DFT results

Within PET-MAD-S 1.6 (machine-learned potential), Ag3Zr2 (space group P4/nmm) (ε_biax = +2% in the (100) plane, all other strains zero) (remark: without LO-TO splitting) is found to have an ω_max(Γ) of 189 cm-1.
Within SOGGA, CuAlSe2 (space group P42/m) (remark: without LO-TO splitting) is found to have an ω_max(Γ) of 430 cm-1.
Within GGA-PBEsol, AgCd2Cl2F4Tl (space group I4mm) (under 1 GPa pressure) (remark: without LO-TO splitting) is found to have an ω_max(Γ) of 454 cm-1.
AlFe2Si (space group P4/mmm) was studied in HSE (remark: without LO-TO splitting), where its ω_max(Γ) equals 406 cm-1.
Mg3BN3 (space group P63/m) was studied in PET-OMat-S (machine-learned potential) (remark: without LO-TO splitting), where its ω_max(Γ) equals 990 cm-1.
chalcopyrite AgAlTe2 (ε_[110] = +0.8%, uniaxial) was studied in r²SCAN (remark: without LO-TO splitting), where its ω_max(Γ) equals 312 cm-1.
Zr4GeSi (space group I422) was studied in HISS (remark: without LO-TO splitting), where its ω_max(Γ) equals 332 cm-1.
Within GGA-PBEsol, CoCrGe (space group P63/mmc) (remark: without LO-TO splitting) is found to have an ω_max(Γ) of 300 cm-1.
Within PET-OMAD-S (machine-learned potential), AsBSi2 (space group I-42d) (remark: without LO-TO splitting) is found to have an ω_max(Γ) of 754 cm-1.
Within r²SCAN, Sn5C (space group P3m1) (remark: without LO-TO splitting) is found to have an ω_max(Γ) of 525 cm-1.
Mg2Rh3In (space group Cmmm) was studied in GGA-PBEsol (remark: without LO-TO splitting), where its ω_max(Γ) equals 311 cm-1.
Within HSE, AlCa4InLa2O2 (space group I4/mmm) (remark: without LO-TO splitting) is found to have an ω_max(Γ) of 321 cm-1.
Li6PO5I (space group F-43m) was studied in GGA-PBEsol (remark: without LO-TO splitting), where its ω_max(Γ) equals 991 cm-1.
AcCuTeO6 (space group P312) was studied in SevenNet-l3i5+D3(BJ) (machine-learned potential) (remark: without LO-TO splitting), where its ω_max(Γ) equals 664 cm-1.
Within HSE, GaHf2O (space group P63/mmc) (remark: without LO-TO splitting) is found to have an ω_max(Γ) of 456 cm-1.
Within r²SCAN, InMg2N (space group R-3m) (remark: without LO-TO splitting) is found to have an ω_max(Γ) of 499 cm-1.
Within PET-OMat-S (machine-learned potential), Co5Ti (space group P-62m) (remark: without LO-TO splitting) is found to have an ω_max(Γ) of 264 cm-1.
Within r²SCAN, rock-salt ZnO (space group Fm-3m) (+1% uniaxial strain along [001]) (remark: without LO-TO splitting) is found to have an ω_max(Γ) of 253 cm-1. Experiment gives ZnO (P63mc) a highest zone-centre phonon of 552 cm⁻¹ (the silent B1 mode, at 10 K, by inelastic neutron scattering, on a single crystal).
Au2MgSrZn2 (space group P-3m1) was studied in r²SCAN (remark: without LO-TO splitting), where its ω_max(Γ) equals 220 cm-1.
Nb3S2 (space group I4/mmm) was studied in r2SCAN+D3(BJ) (remark: without LO-TO splitting), where its ω_max(Γ) equals 335 cm-1.
Within GGA-PBEsol, Co5Si (space group Cmmm) (remark: without LO-TO splitting) is found to have an ω_max(Γ) of 325 cm-1.
Within PET-MAD-S 1.6+D3(BJ) (machine-learned potential), LaHF2 (space group R3m) (remark: doubtful: it relaxed to a cell whose proportions differ from the given one's by over 8%; without LO-TO splitting) is found to have an ω_max(Γ) of 1210 cm-1.
Cd3STe4Zn2 (space group Cm) (-2.4% (010) biaxial strain) was studied in PET-MAD-S 1.6 (machine-learned potential) (remark: without LO-TO splitting), where its ω_max(Γ) equals 296 cm-1.
Within r²SCAN, K2NaInI4 (space group P2/m) (+1.5% uniaxial strain along [010]) (remark: without LO-TO splitting) is found to have an ω_max(Γ) of 130 cm-1.
O2Sn (space group Pnma) was studied in GGA-PBEsol (remark: without LO-TO splitting), where its ω_max(Γ) equals 622 cm-1. As measured, O2Sn (rutile, P42/mnm) has a highest zone-centre phonon of 777 cm⁻¹ (single crystal, B2g mode).
HfTiNbAu (space group P4mm) was studied in r²SCAN (remark: without LO-TO splitting), where its ω_max(Γ) equals 241 cm-1.
BeCd3SeTe3 (space group R3m) was studied in r²SCAN (remark: without LO-TO splitting), where its ω_max(Γ) equals 483 cm-1.
Cl6GaIn2Rb (space group R3) (cell parameters taken from RbScIn2Cl6) was studied in SevenNet-l3i5 (machine-learned potential) (remark: without LO-TO splitting), where its ω_max(Γ) equals 246 cm-1.
Within HSE12s, IrRuW2 (space group I4/mmm) (remark: without LO-TO splitting) is found to have an ω_max(Γ) of 225 cm-1.
Within r²SCAN, La2Ru3Pt (space group R-3m) (on the lattice of La2Ru3Co) (remark: without LO-TO splitting) is found to have an ω_max(Γ) of 240 cm-1.
PbSn4Te5 (space group R-3m) was studied in r²SCAN (remark: without LO-TO splitting), where its ω_max(Γ) equals 132 cm-1.
Within r²SCAN, calcium ferrite-type In2O4Sr (ε_[001] = +1.2%, uniaxial) (remark: without LO-TO splitting) is found to have an ω_max(Γ) of 591 cm-1.